r2SCAN gives 2H-ScCuO2 (under uniaxial strain of -1% in the [1-100] direction) (remark: without LO-TO splitting) a top optical phonon of 746 cm⁻¹.
r2SCAN predicts that PtNi2Ge4 [R-3m] (remark: without LO-TO splitting) has a top optical phonon of 260 cm⁻¹.
PBEsol gives GaGe2Sb [I-42d] (remark: without LO-TO splitting) a top optical phonon of 269 cm⁻¹.
HSE06 predicts that WGe2 [I4/mmm] (+1% biaxial strain in the (001) plane) (remark: without LO-TO splitting) has a top optical phonon of 283 cm⁻¹.
SevenNet-0 (machine-learned potential) predicts that LuHgOS [Cmme] (remark: without LO-TO splitting) has a top optical phonon of 521 cm⁻¹.
SevenNet-0+D3(BJ) (machine-learned potential) predicts that TaNb2S6H3 [Cm] (in the TaNb2Se6H3 lattice) (remark: without LO-TO splitting) has a top optical phonon of 1297 cm⁻¹.
PBEsol gives CoAgSn4 [P4/mmm] (in the CoCuSn4 lattice) (remark: without LO-TO splitting) a top optical phonon of 203 cm⁻¹.
Tersoff (force field) predicts that GeSi3 [I-42d] (+1.5% uniaxial strain along [100]) (remark: without LO-TO splitting) has a top optical phonon of 522 cm⁻¹. Experiment gives Si0.75Ge0.25 (diamond-type random alloy, Fd-3m) a highest zone-centre phonon of 502 cm⁻¹ (film, 300 K, Raman scattering).
LDA gives open-framework Si (Si24) [Cmcm] (+0.8% uniaxial strain along [010]) (remark: without LO-TO splitting) a top optical phonon of 528 cm⁻¹. Experimentally, unstrained Si (Fd-3m) has a highest zone-centre phonon of 520 cm⁻¹ (Raman scattering).
r2SCAN gives Sr2Ru4Si2AsP [Amm2] (uniaxial strain ∥ [010]: -3%, transverse dimensions constant) (remark: without LO-TO splitting) a top optical phonon of 411 cm⁻¹.
r2SCAN gives cesium hexafluorozirconate [P-3m1] (remark: without LO-TO splitting) a top optical phonon of 569 cm⁻¹.
PBEsol predicts that ScAu4 [I4/m] (remark: without LO-TO splitting) has a top optical phonon of 221 cm⁻¹.